Calculated properties

DFT-PBEsol run on CdMn2O4 (cadmium manganite) [Imma, no. 74] finished: volume = 11.4 A^3/atom
DFT-PBEsol run on In3GaAs2Sb2 [Pmm2], +1.5% biaxial strain in the (001) plane finished: volume = 30.3 A^3/atom
Vashishta (force field) run on β-quartz silicon(IV) oxide, uniaxial strain ∥ [0001]: +2.4% finished: volume = 13.4 A^3/atom; vs lab value: unstrained SiO2 (P6222): volume 13.23 Å³/atom (diffraction)
DFT-r2SCAN run on FeS (iron monosulfide) [P6_3/mmc, no. 194] (remark: doubtful: a missing or small moment may come from starting with too little spin, or none) finished: volume = 12.4 A^3/atom; vs lab value: FeS (P-62c): volume 15.10 Å³/atom (diffraction)
HSE06+D3 run on CO2 (carbon dioxide) [Pbcn, no. 60], at p = 0.5 GPa finished: volume = 14.6 A^3/atom; vs lab value: CO2 (Pa-3) at ambient pressure: volume 14.82 Å³/atom (150 K, diffraction)
HSE06+D3 run on Kr (krypton) [Fm-3m, no. 225], (111) in-plane biaxial strain of +3% finished: volume = 57.0 A^3/atom
PET-MAD-S 1.6 (machine-learned potential) run on Cu2ZnGeS4 (CZGeS) [Aem2, no. 39] finished: volume = 18.6 A^3/atom
DFT-HSE06 run on Zr3O [R-3c], +1.5% uniaxial strain along [11-20] finished: volume = 17.9 A^3/atom; vs lab value: unstrained Zr3O (R-3c): volume 17.83 Å³/atom (diffraction)
DFT-r2SCAN run on YbAg2 [Fd-3m] finished: volume = 21.1 A^3/atom; vs lab value: YbAg2 (Imma): volume 22.93 Å³/atom (diffraction)
r2SCAN+rVV10 run on ordered Hf0.5Ti0.5SeTe [P3m1, no. 156], at p = 1.5 GPa finished: volume = 25.4 A^3/atom
DFT-r2SCAN run on CY5 [R-3m, no. 166], uniaxial strain ∥ [1-100]: +1.2% finished: volume = 28.5 A^3/atom
OFR2 run on AlPd7 [Fm-3m, no. 225] finished: volume = 14.4 A^3/atom